First-principles data

When Al4Ag2Ti in R-3m, No. 166 is calculated with PBEsol+DMFT, the largest persistent d-electron local moment in the paramagnet is 0.291 μB, the maximum equal-time d-shell moment is 1.736 μB and the quasiparticle mass enhancement is 1.184.
We ran rVV10 on CH7Ga3O in P-1, No. 2 and found that its unit cell dimension b is 6.820 Å, its lattice parameter c is 8.622 Å, its calculated density is 2.331 g/cm^3, its mean NN distance is 1.506 Å, its shortest bond length from H to its first coordination sphere is 1.553 Å and its longest H bond length in the first coordination shell is 1.758 Å.
When InFe3Mg2 in R-3m, No. 166 is calculated with HSE (remark: doubtful: it includes the strain energy of another functional's geometry), the heat of formation is 0.2 eV atom⁻¹.
We ran RS-DDH on CdBr3 in C2, No. 5 and found that its calculated bandgap energy is 4.2 eV.
When MnFe3Pt in I4mm is calculated with GGA-PBEsol, the heat of formation is 0.0 eV atom⁻¹.
We ran WC on Hg4PbS3Te2 in I4/mmm, No. 139 (remark: doubtful: it includes the strain energy of another functional's geometry) and found that its heat of formation is -0.3 eV atom⁻¹.
We ran HSE on PbAlAgS4 in C2, No. 5 and found that its calculated density is 4.486 g/cm^3, its mean NN distance is 2.330 Å, its a-axis lattice constant is 7.945 Å, its unit cell dimension b is 11.12 Å, its lattice parameter c is 12.47 Å and its β angle of the conventional unit cell is 108.4 deg.
We ran DFT-LDA on PbSnAs2 in R3m, No. 160 and found that its electronic DOS in a window of about ±0.2 eV centered on the Fermi energy is 0.479 states/eV per atom and its average vF is 7.621 10⁵ m/s.
When Zn3IrTa4 in Pmmm, No. 47 is calculated with PET-MAD-S 1.6 (machine-learned potential), the lowest Γ-point phonon frequency excluding acoustic modes (imaginary reported as negative) is 90.07 cm-1.
In experiments on Bi0.5Na0.5TiO3 (rhombohedral perovskite, R3c), the band gap is 3.3 eV. We ran GGA-PBEsol on sodium bismuth titanate in P4mm, No. 99 and found that its calculated direct band gap is 2.444 eV.
When Zr2OF5 in I4/mmm, No. 139 is calculated with BEEF-vdW, the average volume per atom is 19 Å³/atom.
Measurements on unstrained V2O5 (Pmmn) find a smallest direct gap of 2.3 eV (powder, diffuse reflectance). When beta-vanadium pentoxide in P2_1/m, No. 11 (under biaxial strain of +2% in the (001) plane, other dimensions fixed) is calculated with HSE06+D3(BJ), the calculated direct band gap is 3.122 eV.
We ran MACE-MPA-0 (machine-learned potential) on La3Zn2Sn2 in Immm and found that its average volume per atom is 29 Å³/atom.
We ran HSE on Mn5SeTe4 in I-4m2 (spins alternating (110) planes) and found that its calculated bandgap energy is 2.6 eV.
When Zr2CoNiSi2 in C2/m (+0.75% uniaxial strain along [100]) is calculated with HSE, the electronic DOS in a window of about ±0.2 eV centered on the Fermi energy is 0.374 states/eV per atom, the strain energy per atom is 0.706 meV/atom and the longitudinal stress in uniaxial tension (+) or compression (−) is 2.046 GPa.
When Mo2Cr4W in R-3m, No. 166 is calculated with SG4, the electronic DOS in a window of about ±0.2 eV centered on the Fermi energy is 0.672 states/eV per atom.
We ran WC on NiRuMoW in Pmm2, No. 25 (remark: doubtful: it includes the strain energy of another functional's geometry) and found that its heat of formation is 0.0 eV atom⁻¹.
When ordered MgGe0.5Si0.5O3 in Cc, No. 9 is calculated with GGA-PBEsol, the hole eff. mass (directional harmonic avg.) is 2.312 m_0, the shear modulus (VRH average) is 71.61 GPa, the isotropic Young's modulus in the Voigt–Reuss–Hill (VRH) scheme is 178.0 GPa, the νH is 0.243 and the vL (polycrystal) is 7.386 km/s.
When TiTe3 in P4/mmm (+2% biaxial strain in the (110) plane) is calculated with GGA-PBEsol, the a-axis lattice constant is 4.292 Å, the lattice parameter c is 6.174 Å, the calculated density is 6.291 g/cm^3, the mean NN distance is 2.997 Å, the shortest bond length from Te to its first coordination sphere is 2.997 Å and the longest Te bond length in the first coordination shell is 3.087 Å.
We ran r2SCAN+rVV10 on ordered MoSSe0.5Te0.5 in P3m1, No. 156 (-3% isotropic strain within the (0001) plane) and found that its electron effective mass m* is 0.51 m_0.
When Al4Pt2CoTa in P4/mmm, No. 123 (using the TaCoNi2Al4 cell parameters) is calculated with r²SCAN, the magnetization M is 0.1 μB/atom.
We ran MACE-MPA-0 (machine-learned potential) on Cu4CoHf in F-43m, No. 216 and found that its heat of formation is -0.1 eV atom⁻¹.
We ran r²SCAN on TaLaBa2O6 in C2/m, No. 12 (uniaxial strain ∥ [100]: -1%) and found that its a-axis lattice constant is 10.43 Å, its unit cell dimension b is 6.104 Å, its lattice parameter c is 6.158 Å, its calculated density is 7.113 g/cm^3, its mean NN distance is 2.181 Å and its shortest bond length from La to its first coordination sphere is 2.377 Å.
We ran r²SCAN on Sn7S3SeTe3 in R3m, No. 160 (using the Pb7S3SeTe3 cell parameters) and found that its mean NN distance is 2.940 Å and its Sn-site bond length averaged over the 6 nearest neighbours is 3.135 Å.